First-principles data

We ran HSE06 on Li2LaAgP2 (space group P3m1) and found that its calculated VBM–CBM gap is 0.84 eV.
When CeRh3B2 (space group #191) is calculated with PBE, the crystal density is 9.68 g/cc, the formation energy with respect to competing phases is 0 meV per atom, the cohesive energy is 6.36 eV atom⁻¹ and the N(E_F) is 0.76 per eV per atom.
We ran r2SCAN on MgMnRh2 (space group #225) and found that its max. atomic moment is 3.84 μB, its saturation magnetization is 0.00 T, its absolute spin polarisation at the Fermi level is 0.0 % and its FM stabilisation energy against the most favourable competing order is -147.2 meV per magnetic atom.
When CoFe4Al3O12 (space group #146) is calculated with r2SCAN+U, the atomic volume is 9.3 Å3/atom.
We ran r2SCAN on TiRuOsGe (space group #216) and found that its magnetic moment is 0.00 Bohr magnetons per atom.
When Pb2CuO2Br2 (space group #11) is calculated with r2SCAN+rVV10, the crystal density is 7.48 g/cc, the formation energy with respect to competing phases is 93 meV per atom and the cohesive energy is 3.71 eV atom⁻¹.
When Na3As (space group Fm-3m) is calculated with r2SCAN, the atomic volume is 22.1 Å3/atom. Experimentally, Na3As (P63/mmc) has a volume of 25.17 Å³/atom (diffraction).
We ran r2SCAN+rVV10 on Ba2PBr (space group #194) and found that its enthalpy of formation is -1.84 eV atom⁻¹.
When K2PdS2 (space group Immm) is calculated with HSE06+D3, the enthalpy of formation is -1.12 eV atom⁻¹.
When KScCl3 (space group P63/mmc) is calculated with HSEsol, the enthalpy of formation is -2.12 eV atom⁻¹.
We ran rev-vdW-DF2 on YAlTe3 (space group #160) and found that its enthalpy of formation is -0.91 eV atom⁻¹.
We ran r2SCAN on half-Heusler MnIrSb (space group #216) and found that its atomic volume is 19.1 Å3/atom.
When Na3Co3Ge2O10 (space group #8) (ISPIN = 1) is calculated with r2SCAN, the crystal density is 4.78 g/cc and the cohesive energy is 4.71 eV atom⁻¹.
When SrLaCuH6 (space group P3m1) is calculated with r2SCANh, the calculated smallest direct band-gap energy E_g,dir is 1.77 eV, the crystal density is 4.99 g/cc and the formation energy with respect to competing phases is 81 meV per atom.
We ran r2SCAN on Y2Pt3Cu14 (space group #155) and found that its crystal density is 10.31 g/cc, its formation energy with respect to competing phases is 43 meV per atom, its cohesive energy is 4.49 eV atom⁻¹ and its N(E_F) is 0.33 per eV per atom.
When SrCdPb (space group #62) is calculated with r2SCAN, the magnetic moment is 0.00 Bohr magnetons per atom.